According to GGA-PBEsol, a sheet of BiAsN2F2 has an ionization energy of 6.01 eV.
At the GW (G₀W₀@PBEsol) level, tetragonal PbSnO$_3$ [P4mm, no. 99] shows a calculated smallest direct gap of 3.485 eV. In experiments on PbSnO3 (Fd-3m), the band gap is 2.8 eV (powder, UV-vis diffuse reflectance).
At the optB88-vdW level, monoclinic GaVTe$_4$ [P2/m, no. 10] (remark: doubtful: it includes the strain energy of another functional's geometry) shows a formation energy of -0.16 eV per atom.
According to GGA-PBE, rhombohedral CdZnSeTe [R3m, no. 160] (-2.4% isotropic strain within the (10$\bar{1}$0) plane) (remark: without LO-TO splitting) has a highest zone-center phonon of 207 cm⁻¹.
According to rVV10, trigonal InAl$_2$As$_3$ [P3m1, no. 156] (remark: doubtful) has a density of states within about 0.2 eV of the Fermi level of 0.413 states/eV per atom.
According to GGA-PBE, K6NbSbSe8 [R3] has a volume of 34.0 Å³ per atom.
At the rev-vdW-DF2 level, FeSe [P4/nmm] (-1.5% biaxial strain in the (001) plane) (remark: doubtful) shows a volume of 17.9 Å³ per atom. When unstrained FeSe (P4/nmm) is measured, the volume is 19.65 Å³/atom (293 K, diffraction).
At the GGA-PBE level, Co3S4 [Fd-3m] (+0.8% uniaxial strain along [001]) shows a density of 5.044 g/cm³, a mean distance to the nearest neighbour of 2.166 Å, a shortest distance from Co to its first shell of neighbours of 2.130 Å, a longest distance from Co to its first shell of neighbours of 2.263 Å and a mean transverse strain of -0.261 %. Experiment gives unstrained Co3S4 (linnaeite, spinel type, Fd-3m) a density of 4.8772 g/cm³ (298 K, X-ray diffraction).
At the GLLB-SC level, a sheet of SnSb2Te4 (+3% biaxial strain in its plane) shows an electron effective mass of 0.11 electron masses.
According to SevenNet-0+D3(BJ) (machine-learned potential), rhombohedral ordered GaTe$_{0.5}$Se$_{0.5}$ [R3m, no. 160] (+2% isotropic strain within the (0001) plane) has a volume of 27.6 Å³ per atom.
At the SevenNet-0 (machine-learned potential) level, monoclinic In$_3$Li$_5$O$_4$ [C2/m, no. 12] shows a volume of 14.6 Å³ per atom.
According to PBE+D4, a 2D sheet of GaSe has an ionization energy of 5.84 eV.
According to LDA, monoclinic Ge$_2$SbPO [Cm, no. 8] (-1.5% isotropic strain within the (100) plane) has an energy relative to the unstrained cell of 3.964 meV/atom and a mean in-plane stress, positive in tension of -2.083 GPa.
At the r²SCAN level, rhombohedral Sn$_2$CGe [R3m, no. 160] (+1% uniaxial strain parallel to [1$\bar{1}$00]) shows a calculated band gap of 0.00 eV.
At the PBE+D3(BJ) level, orthorhombic MgZn$_4$SSe$_4$ [Imm2, no. 44] shows a hole mass (harmonic mean over directions) of 0.304 m_e.
According to GGA-PBE, tetragonal ordered HgS$_{0.5}$Te$_{0.5}$ [P4/mmm, no. 123] has a density of 9.113 g/cm³, a mean distance to the nearest neighbour of 2.941 Å, a lattice constant a of 4.159 Å, a lattice constant c of 5.907 Å and a mean distance from the Hg site to its 6 nearest neighbours of 2.945 Å.
At the LDA (VWN) level, trigonal SnSSe [P3m1, no. 156] (+1.6% isotropic strain within the (0001) plane) shows a hole mass (harmonic mean over directions) of 1.023 m_e.
At the GGA-PBEsol level, HfVSe4 [Cmmm] (+1% uniaxial strain along [100]) shows a longest distance from Hf to its first shell of neighbours of 2.700 Å and a mean transverse strain of -0.352 %.
At the GGA-PBEsol level, monoclinic ordered Ta$_{0.5}$Nb$_{0.5}$W [P2/m, no. 10] shows a shortest distance from W to its first shell of neighbours of 2.768 Å and a longest distance from W to its first shell of neighbours of 2.786 Å.
According to GGA-PBEsol, a 2D sheet of Bi$_3$SbTe$_6$ (both in-plane lattice constants changed by +3%) has an ionization energy of 5.40 eV.
According to AM05, L11 NiCu [R-3m] (remark: doubtful) has a density of states within about 0.2 eV of the Fermi level of 0.914 states/eV per atom and a spin polarisation near the Fermi level of -25.51 %.
At the MEAM (force field) level, C14 Laves phase NbFe2 [P63/mmc] (-4.5% biaxial strain in the (0001) plane) shows a volume of 13.1 Å³ per atom.
At the GGA-PBEsol level, orthorhombic VNbO$_4$ [Cmmm, no. 65] (8 GPa) shows a volume of 10.4 Å³ per atom.
At the GGA-PBE level, cubic Lu$_6$Fe$_7$Cu$_{16}$ [Fm$\bar{3}$m, no. 225] shows a volume of 14.9 Å³ per atom.
At the GGA-PBEsol level, ScInAl2N4 [P2/m] shows a formation energy of -1.07 eV per atom.
At the MACE-MPA-0 (machine-learned potential) level, In5Al2P2As5 [R3m] shows an elastic constant C44 of 21.44 GPa, a Poisson's ratio (Hill average) of 0.321, a Vickers hardness (empirical estimate) of 3.756 GPa, a longitudinal speed of sound in a polycrystal of 4.478 km/s, a transverse speed of sound in a polycrystal of 2.301 km/s and an elastic Debye temperature of 256.1 K.
At the GGA-PBE level, rutile MnF2 [P42/mnm] shows a shear modulus (Hill average) of 26.42 GPa, a Young's modulus (Hill average) of 71.97 GPa, a largest spin moment on one atom of 4.441 μB, a Poisson's ratio (Hill average) of 0.362 and a longitudinal speed of sound in a polycrystal of 5.687 km/s. In the lab, it shows a shear modulus of 30 GPa (single crystal, Voigt-Reuss-Hill average of measured single-crystal constants), an ordered moment of 5.12 μB (for Mn, neutron powder diffraction), a Poisson's ratio of 0.349 (rutile, 293 K, Hill average of single-crystal constants, pulse ultrasonic) and a longitudinal speed of sound of 5.738 km/s (rutile, 298 K, isotropic Hill average from single-crystal elastic constants, resonance).
According to GGA-PBEsol, VSnS4 [Cmmm] (on the lattice of NbSnS4) has a magnetic moment of 0.17 μB per atom.
According to LAK, In2AlSb3 [P3m1] (+2% uniaxial strain along [11-20], other dimensions held) has a calculated band gap of 0.25 eV.
According to optB88-vdW, NbCl4 [C2/m] (at 0.5 GPa) has a calculated smallest direct gap of 0.985 eV.
According to PET-MAD-S 1.6+D3(BJ) (machine-learned potential), trigonal ordered MoSe$_{0.5}$Te$_{1.5}$ [P3m1, no. 156] (+2% uniaxial strain parallel to [11$\bar{2}$0]) has a lowest optical phonon at the zone centre (negative if imaginary) of 19.80 cm⁻¹.
According to GGA-PBEsol, cubic perovskite CsPbBr$_3$ (sheared by +5.4% between the [001] and [110] axes) (remark: without LO-TO splitting) has a highest zone-center phonon of 95 cm⁻¹.